DFT results

GW (G0W0@PBE) gives Sb2S3 (C2/m) (-4.5% uniaxial strain along [100]) a calculated smallest direct gap of 1.212 eV. In the lab, unstrained Sb2S3 (Pnma) shows a smallest direct gap of 1.72 eV (single crystal, direct, optical absorption).
LDA predicts that ScAlO3 (R3c, #161) has a calculated smallest direct gap of 4.870 eV.
PBEsol gives BaPbZr2O6 (Amm2) (+2.4% biaxial strain in the (001) plane, other dimensions held) a calculated smallest direct gap of 3.205 eV.
PBE+D3(BJ) predicts that SrPbAsBr (Pmm2, #25) has a calculated smallest direct gap of 1.096 eV.
r2SCAN gives Al2PAs (P-4m2) (+1.5% shear strain between [001] and [110]) a calculated smallest direct gap of 1.745 eV.
revPBE predicts that a nanosheet of ZrSnS2Se2 (isotropic in-plane strain of +3%) has a calculated smallest direct gap of 0.468 eV.
GW (G0W0@PBE) gives rock-salt KI a calculated smallest direct gap of 6.277 eV. When it is measured, the band gap is 6.0 eV (rocksalt).
r2SCAN predicts that Ti2N2O (Cmc2_1, #36) has a calculated smallest direct gap of 2.505 eV.
HSE06@PBE gives Ta2O5 (Cmmm, #65) (-1% biaxial strain parallel to (100)) a calculated smallest direct gap of 4.568 eV. In experiments on unstrained Ta2O5 (Amm2), the band gap is 4.0 eV (powder, diffuse reflectance).
PBE+D2 gives ordered In1.5Al0.5O3 (R3, #146) a calculated smallest direct gap of 1.942 eV.
PBEsol gives SiZrO4 (I-4m2, #119) a calculated smallest direct gap of 3.436 eV.
HSE06@PBE gives Mo2S3Se (P3m1) a calculated smallest direct gap of 1.565 eV.